Computed values

Crystal & Symmetry & System & Method & Remark & Computed minimum vertical gap between the valence and conduction bands [eV] & experimental value \\
\hline
Cs₅P₅Se₁₂ & P4̄, No. 81 & using the r2SCAN-rVV10 relaxed structure & CAM-B3LYP & - & 5.00 & optical gap 2.17 eV (approximate, absorption edge) \\
Mg₂GeSe₄ & Pnma, No. 62 & at the r²SCAN equilibrium geometry & G₀W₀@PBE & - & 2.92 & band gap 2.02 eV (orthorhombic, single crystal) \\
Ba₄Ge₃S₉Cl₂ & P6₃, No. 173 & using the r2SCAN-rVV10 relaxed structure & r2SCANh & - & 3.78 & band gap 2.91 eV (hexagonal) \\
Cs₃Sb₂Br₉ & P3̄m1, No. 164 & - & SCAN & - & 2.09 & optical gap 2.3 eV (trigonal) \\
Cs3Sb2I9 & P-3m1 & - & HSE06+D3 & - & 1.80 & - \\
BaMn₂As₂ & I4/mmm, No. 139 & - & r2SCAN+D3 & - & 0.75 & - \\
orthorhombic NdGaO₃ & - & - & r2SCANh & 4f levels left out & 5.66 & smallest direct gap 6.29 eV (generalized ellipsometry) \\
Na₂B₈O₁₃ & P2₁/c, No. 14 & - & r2SCAN0 & - & 8.46 & - \\